First-principles data

## Cs₄IrPtF₁₂ [P3̄m1], neutral H interstitial, 36-atom cell
PBE results
net spin magnetisation per cell: 1 μ_B
maximum local spin moment: 0.374 μ_B

## MnBi₂Se₄ [P1̄], neutral Bi on the Mn site (site 1 of 2), 28-atom cell
PBE results
remark: not the ground state; doubtful: the moment doesn't fit the electron count, so bands are partly filled on this k-mesh
net spin magnetisation per cell: 14.62 μ_B
maximum local spin moment: 4.580 μ_B

## Zn₄Se₂TeS [I4̄2m]
SevenNet-l3i5 (machine-learned potential) results
Voigt–Reuss–Hill shear modulus: 21.49 GPa
VRH Young's modulus: 57.37 GPa
maximum phonon frequency at Γ (simulation cell): 271.2 cm-1
ΔE_mix vs. P4̄m2 Zn₂SeTe and P4̄m2 Zn₂SeS: 7.761 meV/atom
Hill-averaged Poisson ratio: 0.335
longitudinal wave speed cL in a polycrystal: 4.160 km s⁻¹

## VNbO₄ [I4̄m2]
PET-OMat-S (machine-learned potential) results
cell volume per atom: 12.9 Å³/atom

## BiSb3Te6 [Pm]
PBE+D3(BJ) results
cell volume per atom: 32.6 Å³/atom

## RuFe₂Ni [P4/mmm]
PET-OMat-S (machine-learned potential) results
cell volume per atom: 12.4 Å³/atom

## HgInAlO4 [R3m], (11-20) surface, 6.7 Å film
PBEsol+D3(BJ) results
conduction band minimum below the vacuum level: 4.94 eV

## γ-MoC [P-6m2], (11-20) surface, 8.7 Å film
PBEsol results
density of states within about 0.2 eV of the Fermi energy: 0.466 states/eV per atom

## thallium monoselenide (TlSe) [I4/mcm], (1 0 1) facet, 5.2 Å film
HSE03 results
remark: doubtful: the cells may differ in a second way, such as a distortion that only some of them made, so their differences needn't come from the stated change
calculated Eg^dir: 1.646 eV
measured: bulk TlSe (I4/mcm): smallest direct gap = 0.99 eV (in the basal plane, polarised optical measurement)

## boron nitride (BN) [P6̄m2], 2D sheet, 1 layer
optB88-vdW results
cleavage energy Ecl: 0.42 J/m²

## MgZnTe₂ [P4̄m2], In incorporated on the Zn sublattice, 1 in 8
PBEsol results
a-axis length: 4.449 angstrom
unit-cell edge length c: 6.336 angstrom
average distance from the dopant site to its 4 nearest neighbors: 2.928 angstrom
volumetric strain based on volume per atom: 2.442 %

## CoNiB₂(1 1 0) surface [Amm2], 4.1 Å film
PBE results
conduction band minimum below the vacuum level: 5.27 eV

## MgGeBr₆, 2D sheet
PBE results
IP: 7.16 eV

## TlGaGe₂Te₂ [R3m], 2D sheet, 1 layer
PBE+D3(BJ) results
remark: doubtful
work function: 4.53 eV

## HfSc₅FeSb₂ [Amm2]
PBEsol results
density of states within about 0.4 eV of the Fermi energy: 0.977 states/eV per atom
ΔE_mix vs. P6̄2m Sc₆FeSb₂ and P6̄2m Hf₆FeSb₂: 32.72 meV/atom

## GaAlN₂ [P3m1], In incorporated on the Ga sublattice, 1 in 9
PBE results
calculated maximum bandgap in the neighbourhood of the Fermi energy: 2.424 eV
calculated highest occupied to lowest unoccupied eigenvalue gap: 2.424 eV

## Sn3Ge3N8 [R3], neutral Ge vacancy, 28-atom cell, from the pure elements
PBE results
ΔEf: 6.92 eV

## RhIrO₄ [Pmn2₁]
PBE results
density of states within about 0.4 eV of the Fermi energy: 0.512 states/eV per atom

## Al₂PAs(112̄0) surface [R3m], 17.8 Å film
LDA results
conduction band minimum below the vacuum level: 4.60 eV

## MgCdZn₄O₆ [Pmm2], neutral Zn self-interstitial, 24-atom cell
HSE06@PBE results
calculated maximum bandgap in the neighbourhood of the Fermi energy: 1.312 eV
calculated highest occupied to lowest unoccupied eigenvalue gap: 0.869 eV

## AgO₄I(1 0 0) surface [I4̄2m], 5.2 Å film
PBEsol results
remark: doubtful
calculated energy gap: 0.95 eV
measured: bulk AgO4I (I41/a): optical gap = 1.69 eV (powder, direct, UV-vis diffuse reflectance)

## HfTaSe₄ [P2/m], 2D sheet, 2 layers
LDA results
remark: doubtful: the k-mesh, or the interpolation on it, may be too coarse
density of states within about 0.2 eV of the Fermi energy: 0.387 states/eV per atom

## Zr₂NiAs₂ [P6₃/mmc], Sc incorporated on the Zr sublattice, 25% Sc
PBE results
density of states within about 0.4 eV of the Fermi energy: 0.307 states/eV per atom

## SrBiTe₂F, neutral Te on the Bi site in a sheet, 20-atom cell
LDA results
remark: doubtful: the k-mesh, or the interpolation on it, may be too coarse
work function: 4.64 eV